DFT results

DFT (LDA) gives MnRbTe2 in I-4m2, #119 (-1.5% biaxial strain in the (001) plane) a computed band-gap energy of 0.00 eV. DFT-PBE gives GaInN2 in P3m1, #156 (+1.2% uniaxial strain along [1-100]) (remark: doubtful: the gap is so narrow that the bands may be crossed or inverted) a computed band-gap energy of 0.10 eV. In experiments on In0.5Ga0.5N (alloy, wurtzite, P63mc), the band gap is 1.75 eV (film, 295 K, optical absorption). DFT-HSE06 predicts that GaInAs2 in Cm, #8 (Cm order with 44% unlike pairs) has a computed band-gap energy of 0.55 eV. In the lab, Ga0.5In0.5As (alloy, F-43m) shows a band gap of 0.72 eV (polycrystal, 300 K, direct, n = 5e16 to 2.5e18 cm-3, photoconductivity). PBE+D3(BJ) predicts that HfPtS2Se2 in Pm (+4.5% shear strain between [010] and [100]) has a computed band-gap energy of 0.37 eV. HSE06@PBE gives Nb2O5 in I4/mmm (at 2 GPa) a computed band-gap energy of 2.95 eV. Experiment gives Nb2O5 (phase not stated) at ambient pressure a band gap of 3.4 eV (approximate). HSE06@PBE gives beta-quartz GeO2 in P6222 a computed band-gap energy of 4.86 eV. As measured, GeO2 (rutile, P42/mnm) has a band gap of 4.6 eV. DFT-PBEsol predicts that SnC2SiO8 in Immm has a computed band-gap energy of 0.00 eV. HSE06@PBE predicts that CdSnO2 in Cm, #8 (on the lattice of SnZnO2) has a computed band-gap energy of 2.37 eV.